Calculated properties

We ran optB88-vdW on ordered Cs₀.₂₅Li₀.₇₅F [Pm-3m] and found that its volume is 17.4 Å³/atom.

Experimentally, ZnS (P63mc) has a volume of 19.81 Å³/atom (diffraction). When wurtzite zinc sulphide [P6₃mc] is calculated with PBE+D3(BJ), the volume is 19.5 Å³/atom.

When Nb₂C (niobium subcarbide) [P-3m1] (under 6 GPa) is calculated with PET-OMAD-S (machine-learned potential), the volume is 13.4 Å³/atom.

In experiments on MgAl2O4 (Fd-3m) at ambient pressure, the volume is 9.42 Å³/atom (diffraction). We ran PET-OMAD-S (machine-learned potential) on magnesium aluminum oxide spinel (under 4.5 GPa) and found that its volume is 9.3 Å³/atom.

When Zr2AlN [P63/mmc] is calculated with DFT (PBEsol), the volume is 16.1 Å³/atom.

Measurements on LiAg (Pm-3m) find a volume of 15.90 Å³/atom (diffraction). When CsCl-type LiAg [Pm-3m] is calculated with DFT (PBEsol), the volume is 15.0 Å³/atom.

In the lab, unstrained V (Im-3m) shows a volume of 13.89 Å³/atom (diffraction). We ran PET-OMat-S (machine-learned potential) on body-centered cubic vanadium (uniaxial strain ε = +0.5% along [001]) and found that its volume is 13.5 Å³/atom.

We ran r2SCAN meta-GGA on Ti₂HfC₂N [I4mm] and found that its volume is 10.8 Å³/atom.

As measured, NiSi2 (Fm-3m) at ambient pressure has a volume of 13.17 Å³/atom (diffraction). When CaF2-type nickel disilicide (under 20 GPa) is calculated with DFT (PBE), the volume is 12.1 Å³/atom.

We ran PET-OMat-S+D3(BJ) (machine-learned potential) on InAl2P2As [I-4m2] and found that its volume is 22.7 Å³/atom.

In experiments on YZn (Pm-3m), the volume is 22.90 Å³/atom (diffraction). When CsCl-type YZn is calculated with DFT (PBEsol), the volume is 21.8 Å³/atom.

When ordered Sc₀.₅Ga₀.₅N [P3m1] is calculated with PET-OMat-S (machine-learned potential), the volume is 13.2 Å³/atom.

We ran DFT (PBE) on NaMgGe [P4/nmm] and found that its volume is 24.2 Å³/atom.

When CdCN2 (R-3m) at ambient pressure is measured, the volume is 13.10 Å³/atom (diffraction). When CdCN₂ (cadmium cyanamide) [R-3m] (under 20 GPa) is calculated with DFT (PBEsol), the volume is 11.2 Å³/atom.

When SrRh₂P₂ [I4/mmm] is calculated with PET-OMAD-S (machine-learned potential), the volume is 17.9 Å³/atom.

When TaVN₂ [P-6m2] is calculated with r2SCAN meta-GGA, the volume is 9.6 Å³/atom.

When LiF (Fm-3m) is measured, the volume is 8.17 Å³/atom (diffraction). When rocksalt lithium fluoride is calculated with PET-OMAD-S (machine-learned potential), the volume is 8.0 Å³/atom.

When LiAgIn₂Te₄ [I-4] is calculated with DFT-LDA, the volume is 31.3 Å³/atom.

We ran DFT (PBEsol) on ordered AlSb₀.₅P₀.₅ [P-4m2] and found that its volume is 24.6 Å³/atom.

Measurements on unstrained NaRhO2 (R-3m) find a volume of 10.75 Å³/atom (diffraction). We ran revPBE on O3-NaRhO₂ (ε_biax = -1.5% in the (0001) plane) and found that its volume is 11.3 Å³/atom.

When berndtite (tin(IV) sulfide) [P-3m1] (ε_biax = +0.8% in the (0001) plane) is calculated with MACE-MPA-0+D3(BJ) (machine-learned potential), the volume is 22.4 Å³/atom.

Measurements on Ca3GeN (Pm-3m) find a volume of 21.53 Å³/atom (diffraction). When antiperovskite Ca₃GeN is calculated with DFT (PBE), the volume is 22.4 Å³/atom.

When C (Fd-3m) at ambient pressure is measured, the volume is 5.67 Å³/atom (323 K, diffraction). We ran PET-OMat-S (machine-learned potential) on cubic diamond (carbon) (under 4 GPa) and found that its volume is 5.7 Å³/atom.

When CaCd2As2 (P-3m1) is measured, the volume is 23.99 Å³/atom (diffraction). We ran DFT (PBEsol) on CaCd₂As₂ [P-3m1] and found that its volume is 23.5 Å³/atom.